Simulation summary

| formula | symmetry | case | theory | remark | highest Γ-point phonon frequency [cm⁻¹] | experiment |
|---|---|---|---|---|---|---|
| Cr3Si-type Nb3Rh | - | +0.5% [110] uniaxial strain | PBEsol | without LO-TO splitting | 281 | - |
| Au4 Mg2 Ni1 | I4/mmm | - | HSE06 | without LO-TO splitting | 281 | - |
| Ir7 Zn1 | Fm-3m | - | HSE06 | without LO-TO splitting | 214 | - |
| Pt1 Ru1 Sc1 Sn1 | I-4m2 | - | HSE06 | without LO-TO splitting | 270 | - |
| B2 Ru2 Tb1 | I4/mmm | -0.5% [110] uniaxial strain | PET-OMat-S (machine-learned potential) | without LO-TO splitting | 574 | - |
| Al1 N1 | F-43m | strained +2.4% in shear between [001] and [110] | PBEsol | without LO-TO splitting | 656 | Al1 N1 (F-43m): highest zone-centre phonon 646 cm⁻¹ (film, infrared spectroscopic ellipsometry) |
| Cu1 Ta3 Zn2 | P4/mmm | - | r2SCAN | without LO-TO splitting | 232 | - |
| Ru2 V1 Zn1 | P4/mmm | -0.5% [110] uniaxial strain | PET-MAD-S 1.6 (machine-learned potential) | without LO-TO splitting | 284 | - |
| In3Al3P2Sb4 | P3m1 | - | N12 | without LO-TO splitting | 431 | - |
| Mg1 O6 Zn5 | P-3m1 | external pressure of 3 GPa | r²SCAN+D3(BJ)-ATM | without LO-TO splitting | 634 | - |
| Ag1 Al1 S2 | P-4m2 | - | r2SCAN | without LO-TO splitting | 469 | - |
| Bi1 Br6 Cs1 Pb1 | P312 | - | PET-MAD-S 1.6 (machine-learned potential) | without LO-TO splitting | 153 | - |